Simulation summary

PBEsol predicts that BaAg<sub>2</sub>TlSe<sub>4</sub> in I-42m, tetragonal has an average volume per atom of 26.6 Å³ per atom.
EAM (force field) gives TaWMo<sub>2</sub>Co<sub>12</sub> in P-6m2, hexagonal (-1% isotropic strain within the (0001) plane) an average volume per atom of 12.0 Å³ per atom.
TASK gives ZnSnP<sub>14</sub> in Pnma, orthorhombic (-1.5% uniaxial deformation along [010]) a calculated band gap E<sub>g</sub> of 1.73 eV. In experiments on unstrained ZnSnP14 (Pnma), the band gap is 1.6 eV.
rev-vdW-DF2 gives ZrMo2O8 in P-3m1 (-1% uniaxial strain along [1-100]) (remark: doubtful: it relaxed to a cell whose proportions differ from the given one's by over 8%) an orientationally averaged effective hole mass (harmonic average) of 2.485 m0, an energy relative to the unstrained structure of -0.037 meV/atom and a stress along the uniaxial loading direction (positive for tension) of 0.527 GPa.
HISS predicts that vanadium dioxide in C2/m, monoclinic (lattice parameters set to MnO<sub>2</sub> values) (remark: doubtful) has a calculated band gap E<sub>g</sub> of 1.70 eV. As measured, unstrained VO2 (monoclinic) has a band gap of 0.7 eV (semiconducting phase below 68 C).
GFN1-xTB (tight binding) predicts that Ge<sub>7</sub>Si<sub>6</sub>C in R3m, rhombohedral (pressurized to 8 GPa) has a D(E) averaged from about 0.4 eV below to about 0.4 eV above E<sub>F</sub> of 0.103 states/eV per atom.
r2SCAN0 predicts that C<sub>9</sub>H<sub>8</sub>BrNO in P-1, triclinic (pressurized to 2 GPa) has a calculated minimum direct band gap of 4.906 eV.
rSCAN gives B2 scandium phosphide a D(E) averaged from about 0.2 eV below to about 0.2 eV above E<sub>F</sub> of 0.486 states/eV per atom.
PET-OMat-S (machine-learned potential) gives beta-Cr2N in P-31m (+3% uniaxial strain along [1-100]) an energy relative to the unstrained structure of 6.129 meV/atom and a stress along the uniaxial loading direction (positive for tension) of 6.697 GPa.
r2SCAN gives CaZrN<sub>2</sub> in P4/mmm, tetragonal (P2/m chemical order, 67% hetero-pairs) a density ρ of 5.105 g/cm³ and an average nearest-neighbor distance of 2.313 angstrom.
r2SCAN+SOC predicts that YPd<sub>2</sub>Al in P6<sub>3</sub>/mmc, hexagonal has a D(E) averaged from about 0.2 eV below to about 0.2 eV above E<sub>F</sub> of 0.550 states/eV per atom.
r2SCAN predicts that Sr<sub>2</sub>Au<sub>2</sub>PAs in P-6m2, hexagonal (+1.2% uniaxial deformation along [11-20]) has an a-axis lattice constant of 4.419 angstrom, a lattice parameter c of 8.498 angstrom, a density ρ of 7.739 g/cm³, an average nearest-neighbor distance of 2.795 angstrom, a d<sub>min</sub>(Sr–first shell) of 3.282 angstrom and a longest Sr bond length in the first coordination shell of 3.362 angstrom.
AM05 predicts that calcium silicon nitride in P4/nmm, tetragonal has a calculated minimum direct band gap of 0.518 eV. When CaSiN2 (orthorhombic, Pbca) is measured, the optical gap is 4.16 eV (powder, diffuse reflection spectrum).
HSE06+D3(BJ) predicts that InBi<sub>2</sub>Te<sub>4</sub> in R-3m, rhombohedral (R-3m chemical order, 40% hetero-pairs) has a calculated band gap E<sub>g</sub> of 0.00 eV.
PBEsol gives Ta4AlW5 in P4/mmm (+1.2% biaxial strain in the (100) plane) a D(E) averaged from about 0.2 eV below to about 0.2 eV above E<sub>F</sub> of 0.758 states/eV per atom, an energy relative to the unstrained structure of 5.455 meV/atom and a mean in-plane stress σ<sub>∥</sub> (positive = tensile) of 4.273 GPa.
r2SCAN predicts that V6Cr2Mo3In in Immm has an a-axis lattice constant of 4.304 angstrom, a lattice constant b of 6.111 angstrom, a lattice parameter c of 12.78 angstrom, a density ρ of 8.023 g/cm³, an average nearest-neighbor distance of 2.557 angstrom and a d<sub>min</sub>(Mo–first shell) of 2.539 angstrom.
r2SCAN gives LiCu<sub>2</sub>SbS<sub>4</sub> in I-42m, tetragonal an average volume per atom of 20.1 Å³ per atom.
HSE06 predicts that monoclinic gallium(III) sulfide ((001) biaxial strain, ε<sub>∥</sub> = +3.6%, ε<sub>⊥</sub> = 0) has a calculated minimum direct band gap of 2.888 eV, an energy relative to the unstrained structure of 8.315 meV/atom and a mean in-plane stress σ<sub>∥</sub> (positive = tensile) of 1.804 GPa. Experimentally, unstrained Ga2S3 (Cc) has a band gap of 3.2 eV.
MS-PBEl gives AgBiSb2Te4 in Pmmm (remark: doubtful) a D(E) averaged from about 0.4 eV below to about 0.4 eV above E<sub>F</sub> of 0.485 states/eV per atom.
HSE06 gives CdZnS2 in Pna21 an average volume per atom of 22.6 Å³ per atom.
PET-OMat-S (machine-learned potential) gives TiNbCo<sub>4</sub> in R3m, rhombohedral a polycrystalline shear wave velocity of 3.538 km/s and a Debye temperature derived from elastic moduli of 506.0 K.
r2SCAN gives ErOs2 in Fd-3m a D(E) averaged from about 0.2 eV below to about 0.2 eV above E<sub>F</sub> of 0.922 states/eV per atom, a spin polarisation in the vicinity of the Fermi level of 10.86 % and a maximum site-projected spin moment of 2.889 Bohr magnetons.
SevenNet-l3i5 (machine-learned potential) gives La<sub>3</sub>Pt<sub>2</sub>CuIn<sub>3</sub> in P-62m, hexagonal a frequency of the lowest Γ-point optical mode (negative values denote imaginary frequencies) of 59.03 cm-1.
TM gives blue gold (AuIn<sub>2</sub>) a D(E) averaged from about 0.2 eV below to about 0.2 eV above E<sub>F</sub> of 0.335 states/eV per atom and an avg. Fermi velocity v<sub>F</sub> of 11.96 10⁵ m/s.
LDA predicts that Ta<sub>2</sub>MoMn in Fm-3m, cubic has a formation energy of -0.19 eV per atom.
r2SCAN predicts that MgV<sub>2</sub>O<sub>4</sub> in I4<sub>1</sub>/amd, tetragonal (pressurized to 5 GPa) has an average volume per atom of 10.3 Å³ per atom. Measurements on MgV2O4 (Fd-3m) at ambient pressure find a volume of 10.66 Å³/atom (diffraction).
HSE06 gives yttrium sulfide in Fddd, orthorhombic (-2% isotropic strain within the (001) plane) a calculated band gap E<sub>g</sub> of 2.56 eV. As measured, unstrained Y2S3 (monoclinic, P21/m) has a band gap of 2.58 eV.
HSE06 predicts that Sr<sub>3</sub>Al<sub>3</sub>Si<sub>2</sub>SbO<sub>14</sub> in P321, trigonal (-1.5% isotropic strain within the (0001) plane) has an a-axis lattice constant of 8.103 angstrom, a lattice parameter c of 5.074 angstrom, a density ρ of 4.292 g/cm³, an average nearest-neighbor distance of 1.807 angstrom, a d<sub>min</sub>(Sb–first shell) of 1.972 angstrom and a longest Sb bond length in the first coordination shell of 1.972 angstrom.
r2SCAN predicts that chromium trihydride in Pm-3m, cubic has a total magnetic moment per atom of 0.67 μB/atom.
r2SCAN gives CsMnC<sub>3</sub>N<sub>3</sub> in Fm-3m, cubic (-2.25% uniaxial deformation along [111]) a total magnetic moment per atom of 0.12 μB/atom.
HSE06 gives lithium bismuthate in R3c, rhombohedral a calculated minimum direct band gap of 1.952 eV. Experimentally, LiBiO3 (Pccn) has an optical gap of 1.63 eV (diffuse reflectance).
GW (G0W0@HSE06) gives SiSb4Te7 in P-3m1 (remark: doubtful) a calculated minimum direct band gap of 0.508 eV.